formula, symmetry, system, functional, remark, result, experiment
NaNiF₄, "P2₁/c, no. 14", -, r2SCAN+rVV10, the magnetic order is undecided, max. atomic moment 0.90 Bohr magnetons, -
K₂CrSbF₆, "R-3m, no. 166", -, r2SCAN+U, -, atomic volume 18.2 A^3/atom, -
Li₄Sm₃Sn₄, "Immm, no. 71", -, r²SCAN, -, enthalpy of formation -0.73 eV per atom, -
Ba₂OI₂, "Ibam, no. 72", -, r²SCAN, -, density 4.95 g cm⁻³; formation energy ΔE_cp relative to the most competing phases -40 meV atom⁻¹; cohesive energy of the solid 4.37 eV per atom, -
V3AlC, Pm-3m, -, r²SCAN, -, enthalpy of formation -0.36 eV per atom, -
PdGeF8, Imm2, -, r²SCAN, -, enthalpy of formation -1.92 eV per atom, -
(NH4)2B4O7·H2O, Cc, -, r2SCAN+rVV10, -, atomic volume 9.1 A^3/atom, -
KBrF₆, "R-3m, no. 166", -, PBE0, -, atomic volume 16.2 A^3/atom, -
Ca₃MgSi₂O₈, "C2/c, no. 15", -, HSE, -, atomic volume 11.8 A^3/atom, "volume = 11.76 Å³/atom (293 K, diffraction)"
Ir₂S₃, "Pbcn, no. 60", NM calculation, GGA-PBE, -, calculated min. direct gap 0.79 eV, -
KBeBi, "P6₃/mmc, no. 194", -, r2SCAN+rVV10, -, enthalpy of formation -0.18 eV per atom, -
tetragonal GeO₂, -, NM calculation, r²SCAN, -, enthalpy of formation -1.82 eV per atom, GeO2 (P42/mnm): formation enthalpy = -580.1 kJ/mol (298.15 K)
Ba₂Co₂O₅, "Cc, no. 9", -, r2SCAN+U, -, atomic volume 15.8 A^3/atom, -
Ta₂NbB₄, "Immm, no. 71", -, GGA-PBE, -, total magnetic moment per atom 0.00 Bohr magnetons per atom, -
Pb₂InTaO₆, "Fm-3m, no. 225", -, r2SCAN+rVV10, -, calculated energy gap 3.04 eV, -
LiFeNbO₄, "Imm2, no. 44", -, r2SCAN+U, -, total magnetic moment per atom 0.00 Bohr magnetons per atom, -
KCo₂Sn₂, "I4/mmm, no. 139", -, r²SCAN, -, total magnetic moment per atom 0.78 Bohr magnetons per atom, -
AgSn2SbTe4, P4/mmm, -, r2SCAN+rVV10, -, total magnetic moment per atom 0.00 Bohr magnetons per atom, -
Cs₃Sn₃SiCl₁₃, "R3, no. 146", -, HSEsol, -, total magnetic moment per atom 0.00 Bohr magnetons per atom, -
W3Mo2Te6Cl6, Cm, -, r2SCAN+rVV10, -, "max. atomic moment 1.97 Bohr magnetons; μ_0M 0.00 T; lowest energy among non-FM spin configurations, referenced to FM -89 meV per magnetic atom", -
KLu₂AuO₄, "P-3m1, no. 164", -, HSE, -, calculated min. direct gap 3.66 eV, -
Lu₂HfO₄Br₂, "I4/mmm, no. 139", -, GGA-PBE, -, density 7.47 g cm⁻³; formation energy ΔE_cp relative to the most competing phases 54 meV atom⁻¹; cohesive energy of the solid 6.32 eV per atom, -
HfGeF₈, "P4₂/m, no. 84", -, r2SCAN+rVV10, -, atomic volume 15.7 A^3/atom, -
La₂ZnTiO₆, "I4/m, no. 87", -, r²SCAN, -, enthalpy of formation -3.25 eV per atom, -